Computed values

Within r2SCAN shifted to the HSE06 gap, CaCd2As2 (P-3m1, No. 164) is found to have a theoretical absorption threshold measured from the band-gap energy of 0.08 eV, an energy at which direct absorption first reaches 10 per micrometre of 2.00 eV, an absorption coefficient at 589 nm from direct transitions of 11 per μm and an ideal solar conversion efficiency of a 0.5 micron thick PV cell without phonon-assisted absorption of 28.7 %.

Au3In2Ge (Cmc21) was studied in DFT-r2SCAN, where its average Bader charge of Au equals -0.67 e, its average Bader charge of In equals 0.76 e and its average Bader charge of Ge equals 0.48 e.

La2Pt4Ga3Sb (P-4m2, No. 115) was studied in DFT-r2SCAN, where its R at λ = 450 nm equals 42 %, its R at λ = 550 nm equals 56 %, its R at λ = 633 nm equals 55 % and its R at λ = 650 nm equals 58 %.

YRhGa4 (Pmma, No. 51) was studied in DFT-r2SCAN, where its mean imaginary part of the interband dielectric function from 800 to 2500 nm equals 27.

Within r2SCAN+rVV10, Ag2CO2Br2 (C2/m, No. 12) is found to have a theoretical band gap of 2.08 eV.

In the lab, CoH4C6O3 (P-1) shows a volume of 12.34 Å³/atom (150 K, diffraction). Within r2SCAN+rVV10, CoH4C6O3 (P-1, No. 2) is found to have a volume of 11.4 Å3/atom.

When BaO (Fm-3m) is measured, the band gap is 4.2 eV (single crystal). Within DFT-HSE06, NaCl-type baria is found to have a theoretical band gap of 3.27 eV.

LiTlSnSe2 (C2/m, No. 12) was studied in r2SCAN+rVV10, where its E_f equals -0.72 eV/atom.

rubidium hydrogen selenate (RbHSeO4) (P212121, No. 19) was studied in DFT-r2SCAN, where its number of 4p electrons per rubidium atom in filled states equals 6.0, its rubidium 4p band centre (filled states only, valence band top at zero) equals -7.59 eV, its number of 1s electrons per hydrogen atom in filled states equals 0.4, its hydrogen 1s band centre (filled states only, valence band top at zero) equals -6.87 eV, its number of 4p electrons per selenium atom in filled states equals 1.5 and its selenium 4p band centre (filled states only, valence band top at zero) equals -4.85 eV.

Within DFT-r2SCAN, Ti3Ir4Al (Pmma, No. 51) is found to have a CIELAB lightness L* of 78, an a* value of 0.00, a color parameter b* of 0.00 and a C*_ab of 0.00.

AlNSCl3 (P21/c, No. 14) was studied in r2SCAN+rVV10, where its mean Al Bader volume equals 4.4 Å3, its mean N Bader volume equals 14.3 Å3, its mean S Bader volume equals 18.9 Å3 and its mean Cl Bader volume equals 34.0 Å3.

Within DFT-r2SCAN, CsSiB3O7 (Pna21, No. 33) is found to have an energy separation between the two highest valence bands of 0.00 eV.